DFT results

| formula | space group | system | experiment | functional | result |
|---|---|---|---|---|---|
| ScMgGa | P-62m | - | - | r²SCAN | mean atomic volume 19.9 Å^3/atom |
| monoclinic Cu2HgS2 | P21/c | treated as non-magnetic | - | r²SCAN | ρ 6.49 g/cm3; cohesive energy of the solid 3.05 eV per atom |
| monoclinic NiZr2S4 | Pm | - | - | r²SCAN | magnetization M 0.00 Bohr magnetons per atom |
| cubic K3As | Fm-3m | - | K3As (P63/mmc): volume 36.99 Å³/atom (diffraction) | r2SCAN+rVV10 | mean atomic volume 31.9 Å^3/atom |
| trigonal TlAu3Se2 | P-3m1 | - | - | r2SCAN+rVV10 | ρ 10.10 g/cm3; formation energy with respect to competing phases 103 meV/atom; cohesive energy of the solid 3.31 eV per atom |
| ScPtSn | P-62m | - | ScPtSn (P-62c): volume 19.13 Å³/atom (diffraction) | PBE | mean atomic volume 19.9 Å^3/atom |
| trigonal Li6LuP3 | P-3m1 | - | - | r²SCAN | formation energy per atom -0.90 eV per atom |
| tetragonal TiFe4As2 | P42/mnm | - | - | r²SCAN | computed band gap Eg 0.00 eV |
| tetragonal MnTaN | P4/nmm | - | - | r²SCAN | ρ 11.95 g/cm3; formation energy with respect to competing phases 130 meV/atom; cohesive energy of the solid 6.10 eV per atom; density of states at the Fermi energy 0.45 per eV per atom |
| orthorhombic Nb5AuBeAl | Fmmm | - | - | r²SCAN | magnetization M 0.00 Bohr magnetons per atom |
| orthorhombic BiSb | Cmc21 | - | - | r2SCAN+D4 | mean atomic volume 33.6 Å^3/atom |
| monoclinic KPd3Br7 | P2 | - | - | r2SCAN+rVV10 | formation energy per atom -0.63 eV per atom |